DFT results

[r2SCAN+D3(BJ)] LiGeH3O3 (Pna2_1) (remark: doubtful: it includes the strain energy of another functional's geometry): enthalpy of formation = -1.2 eV atom⁻¹
[LAK] Ru3NiSi8 (R-3m) (remark: doubtful: it includes the strain energy of another functional's geometry): enthalpy of formation = -0.2 eV atom⁻¹
[DFT (LDA)] NiFe (Pm-3m) (remark: doubtful: it includes the strain energy of another functional's geometry): enthalpy of formation = 0.2 eV atom⁻¹
[DFT-PBE] CuScS2 (Pmn2_1): enthalpy of formation = -1.1 eV atom⁻¹
[DFT (r2SCAN)] AgSnAs (P42/mmc) (remark: doubtful: it includes the strain energy of another functional's geometry): enthalpy of formation = 0.2 eV atom⁻¹
[DFT-PBEsol] YScAuGa (P-43m): enthalpy of formation = -0.7 eV atom⁻¹
[DFT-PBEsol] ZrMoN2 (P-6): enthalpy of formation = -1.1 eV atom⁻¹
[PET-OMat-S (machine-learned potential)] In3PAsSb (Cm): enthalpy of formation = -0.2 eV atom⁻¹
[MACE-MPA-0 (machine-learned potential)] Pt4SiGe3 (Pm): enthalpy of formation = -0.5 eV atom⁻¹
[DFT-PBE] PdIn4 (Ccce): enthalpy of formation = -0.2 eV atom⁻¹
[DFT (r2SCAN)] TaW2MoN4 (P-3m1): enthalpy of formation = -0.5 eV atom⁻¹
[PBE+U] GdRu4In2Sn4 (I-42m): enthalpy of formation = -0.2 eV atom⁻¹
[DFT (LDA)] yttrium tantalate (Cmmm) (remark: doubtful: it includes the strain energy of another functional's geometry): enthalpy of formation = -3.5 eV atom⁻¹ [experimental value: YTaO4 (M' monoclinic, P2/c): formation enthalpy -2067 kJ/mol, or -3.571 eV/atom (powder, 298 K, oxide melt solution calorimetry with literature oxide enthalpies)]
[SevenNet-0 (machine-learned potential)] Co2NiSi6 (P-3m1): enthalpy of formation = -0.5 eV atom⁻¹
[DFT-PBEsol] Zr3TiO8 (Amm2): enthalpy of formation = -3.4 eV atom⁻¹
[PET-OMAD-S (machine-learned potential)] InGaSb2 (Cm): enthalpy of formation = -0.1 eV atom⁻¹
[DFT-PBE] Sn2GeSi5 (Pm): enthalpy of formation = 0.1 eV atom⁻¹
[DFT (r2SCAN)] pyrite-type PtP2 (Pa-3): enthalpy of formation = -0.8 eV atom⁻¹
[WC] Ga2AlPAs2 (C2) (remark: doubtful: it includes the strain energy of another functional's geometry): enthalpy of formation = -0.4 eV atom⁻¹
[DFT-PBEsol] sudburyite (PdSb) (P63/mmc), started as P63/mmc: enthalpy of formation = -0.5 eV atom⁻¹
[SevenNet-l3i5 (machine-learned potential)] Y6PbSn (P4/mmm): enthalpy of formation = -0.4 eV atom⁻¹
[revPBE] BaAl2HfO6 (P4/mmm): enthalpy of formation = -2.6 eV atom⁻¹
[WC] ZrTaSiN (R3m): enthalpy of formation = -1.0 eV atom⁻¹
[DFT (LDA)] α-rubidium tetrafluoroaluminate (P4/mbm): enthalpy of formation = -3.6 eV atom⁻¹